wurtzite aluminum arsenide (P6$_{3}$mc, no. 186); LDA; calculated smallest direct gap: 1.661 eV [experiment: AlAs (F-43m): smallest direct gap = 3.0 eV (approximate)]
HfPt$_{2}$Se$_{5}$Te (Cm, no. 8); evGW@r2SCAN; calculated smallest direct gap: 1.372 eV
GaPOTeSe2 (P1); HSE06; calculated smallest direct gap: 2.402 eV; hole mass (harmonic mean over directions): 1.059 m_e; shear modulus (Hill average): 15.30 GPa; Young's modulus (Hill average): 36.73 GPa; Poisson's ratio (Hill average): 0.201; longitudinal speed of sound in a polycrystal: 3.117 km/s
InSbGeTe$_{4}$ (R3m, no. 160), +2% biaxial strain parallel to (0001); HSEsol+SOC; calculated smallest direct gap: 0.414 eV
wolframite-type InVO4 (P2/c); r²SCAN; calculated smallest direct gap: 1.980 eV
TiAs$_{2}$S$_{6}$ (R3, no. 146), -0.75% biaxial strain parallel to (0001); LDA; calculated smallest direct gap: 1.314 eV
Cu$_{2}$ZnAl$_{2}$Se$_{5}$ (Cm, no. 8); r2SCANh; calculated smallest direct gap: 1.632 eV
InAl2N3 (Imm2), -0.5% biaxial strain in the (010) plane; HSE06; calculated smallest direct gap: 3.017 eV
CdZnHg$_{2}$STe$_{3}$ (Amm2, no. 38), -2.4% biaxial strain parallel to (001), zero out-of-plane strain; B3PW91; calculated smallest direct gap: 1.111 eV
BeCdO$_{2}$ (P$\bar{4}$m2, no. 115); M06-SX; calculated smallest direct gap: 2.752 eV; energy relative to the Pmn21 structure: 118.7 meV/atom
AgAlSSe (Pm, no. 6); HISS; calculated smallest direct gap: 1.563 eV
GaAl$_{3}$SeTe$_{5}$ (Pm, no. 6); MN12-SX; calculated smallest direct gap: 1.226 eV
Cs$_{3}$TeO$_{4}$F (P$\bar{4}$3m, no. 215); HSE06; calculated smallest direct gap: 5.114 eV
barium metasilicate (Pm$\bar{3}$m, no. 221), using the SrSiO$_{3}$ cell parameters; HSE06; calculated smallest direct gap: 4.669 eV
LuGaAl$_{2}$O$_{6}$ (R3m, no. 160); HISS; calculated smallest direct gap: 5.686 eV
InAl$_{5}$P$_{6}$ (C222, no. 21), using the InAl$_{5}$As$_{6}$ cell parameters; DD-RSH-CAM; calculated smallest direct gap: 2.572 eV
BAlAs$_{2}$ (Pmm2, no. 25), -3% biaxial strain parallel to (001); HSE06; calculated smallest direct gap: 0.773 eV; energy relative to the unstrained cell: 20.29 meV/atom; mean in-plane stress, positive in tension: -6.287 GPa
Rb$_{2}$NaRhI$_{4}$Br$_{2}$ (C2/m, no. 12); LDA; calculated smallest direct gap: 1.219 eV
AgCu$_{2}$PS$_{4}$ (Pmn2$_{1}$, no. 31), +2.4% uniaxial deformation along [010]; r2SCANh; calculated smallest direct gap: 2.340 eV
CaAg$_{2}$S$_{2}$ (P$\bar{3}$m1, no. 164); r2SCAN50; calculated smallest direct gap: 4.477 eV
Rb$_{4}$HCl$_{2}$Br (P2/m, no. 10); rSCAN; calculated smallest direct gap: 4.005 eV
InAl4SbAs4 (R3m); PBEsol; calculated smallest direct gap: 0.540 eV
ordered Sc$_{0.25}$Al$_{0.75}$N (Amm2, no. 38), -1.6% uniaxial deformation along [010]; LDA; calculated smallest direct gap: 3.088 eV
tetragonal strontium titanate, +1% uniaxial deformation along [100]; PBEsol0; calculated smallest direct gap: 4.012 eV [experiment: unstrained SrTiO3 (perovskite, I4/mcm): band gap = 3.26 eV (single crystal, 3 K, optical absorption)]